DFT results

Crystal & Space group & System & measured & Functional & Remark & Result \\
\hline
SnCoTiLi & F$\bar{4}$3m, No. 216 & - & - & LDA & without LO-TO splitting & highest zone-center phonon 470 cm-1 \\
Pb$_{2}$TlF$_{5}$ & I4/mmm, No. 139 & - & - & r2SCAN+rVV10 & - & volume 18 Å³/atom \\
Cu$_{2}$Pt$_{3}$ & R$\bar{3}$m, No. 166 & - & - & PET-OMAD-S (machine-learned potential) & - & formation energy -0.1 eV/atom \\
C$_{4}$N$_{5}$S$_{3}$ & P$\bar{1}$, No. 2 & uniaxial strain ε = +1% along [010] & unstrained C4N5S3 (P-1): volume = 14.26 Å³/atom (293 K, diffraction) & HSE06+D3(BJ) & - & volume 14 Å³/atom \\